First-principles data

AgCu3Se2 (R-3m) by PBEsol => volume 16 Å³ per atom
GeSb2Se2Te2, sheet, +3.6% biaxial strain in its plane by rev-vdW-DF2 => mean distance to the nearest neighbour 2.907 Å, height between the outermost atoms 10.47 Å, shortest distance from Se to its first shell of neighbours 2.711 Å, longest distance from Se to its first shell of neighbours 2.859 Å
LaFeSe3 (Pm-3m) by SevenNet-l3i5 (machine-learned potential) => formation energy -0.9 eV per atom
PtRhCo2 (R-3m) by PBE => net magnetic moment 1.2 μB per atom
Cd2Mg6S5Se3 (P3m1), biaxially strained by +3% in the (0001) plane, cell otherwise fixed by PBE0@PBE => calculated smallest direct gap 2.932 eV
YTiO3 (Pm-3m) by PBEsol => density of states within about 0.2 eV of the Fermi level 0.366 states/eV per atom
4H-SiC, +1.5% isotropic strain within the (0001) plane by RPBE => lowest optical phonon at the zone centre (negative if imaginary) 193.7 cm⁻¹
B2NP (P3m1), under uniaxial strain of +1% in the [1-100] direction, other dimensions fixed by PBEsol => lowest optical phonon at the zone centre (negative if imaginary) 265.3 cm⁻¹
VTiGe2 (P-6m2) by LDA => density of states within about 0.2 eV of the Fermi level 0.654 states/eV per atom, mean Fermi velocity 3.989 10⁵ m/s
TaNbCo6 (P-6m2), uniaxially strained by +0.75% along [11-20] by PET-OMat-S (machine-learned potential) => energy relative to the unstrained cell 0.526 meV/atom, uniaxial stress, positive in tension 1.911 GPa
BaSrZr2O6 (Amm2), +1% biaxial strain in the (001) plane by MACE-MPA-0 (machine-learned potential) => volume 15 Å³ per atom
SnGe3TeSe3 (Pm), +1.6% biaxial strain in the (001) plane by HSE06@PBE => calculated band gap 1.2 eV
NaNiSe2 (C2/c) by PET-OMat-S (machine-learned potential) (remark: doubtful: it relaxed to a cell whose proportions differ from the given one's by over 8%) => volume 22 Å³ per atom
FePtNi2 (P-6m2), uniaxially strained by -2.4% along [1-100] by AM05 => net magnetic moment 1.1 μB per atom
ZrSSe, 2D form by vdW-DF2 => ionization potential 6.2 eV
VSSe (P-6m2), +1% biaxial strain in the (0001) plane by LDA (VWN) => net magnetic moment 0.1 μB per atom
AlN (Fm-3m), -1.6% isotropic strain within the (111) plane by HSE06 => calculated band gap 6.3 eV [lab value: unstrained AlN (P63mc): band gap 6.23 eV (300 K)]
TaNbSe5 (I4mm) by MACE-MPA-0 (machine-learned potential) => lowest optical phonon at the zone centre (negative if imaginary) -56.02 cm⁻¹
K2SeBr6 (Fm-3m), uniaxially strained by -1% along [110] by r²SCAN => calculated band gap 1.8 eV
CdMnO2 (R-3m) by PBE => net magnetic moment 1.2 μB per atom
HfZrTiN3 (P3m1) by PET-MAD-S 1.6 (machine-learned potential) => elastic constant C44 177.1 GPa, Poisson's ratio (Hill average) 0.238, longitudinal speed of sound in a polycrystal 6.760 km/s, transverse speed of sound in a polycrystal 3.964 km/s, elastic Debye temperature 585.9 K
ZnCl2 (R-3m) by PBE+D3(BJ) => static dielectric constant 9
VHI (P63/mmc), pressure: 6 GPa by LDA => net magnetic moment 1.0 μB per atom
Y4MgZnTe8 (F-43m), pressure: 0.5 GPa by PBE => volume 34 Å³ per atom
fcc Ag by MACE-MPA-0 (machine-learned potential) => shear modulus (Hill average) 26.23 GPa, Young's modulus (Hill average) 71.14 GPa, elastic constant C11 100.3 GPa, elastic constant C12 73.50 GPa, elastic constant C44 40.98 GPa, Poisson's ratio (Hill average) 0.356 [lab value: shear modulus 30.3 GPa (fcc), Young's modulus 76 GPa (fcc, 293 K), C11 122.2 GPa, C12 93 GPa (single crystal, 300 K), C44 46.1 GPa (single crystal), Poisson's ratio 0.37 (fcc, annealed)]
TaNb3P4 (C2), uniaxially strained by +1% along [100] by PET-OMAD-S (machine-learned potential) => volume 16 Å³ per atom
BiMnS3 (C2/m) by LDA => net magnetic moment 0.0 μB per atom
InGaAl2Sb4 (P-4m2) by r²SCAN (remark: without LO-TO splitting) => highest zone-center phonon frequency 328 cm⁻¹
In2GaSe2S, 2D form, uniaxial strain εxx = -1.5%, x ∥ shortest lattice vector by PBEsol => ionization potential 5.9 eV
Ca2AsCl (P3m1), biaxially strained by +3% in the (0001) plane, cell otherwise fixed by PBEsol => energy relative to the unstrained cell 12.26 meV/atom, mean in-plane stress, positive in tension 2.231 GPa
GaS, 2D form by HSE06@PBE => calculated band gap 3.3 eV
TaWS4, 2D form by PBE (remark: without LO-TO splitting) => highest zone-center phonon frequency 393 cm⁻¹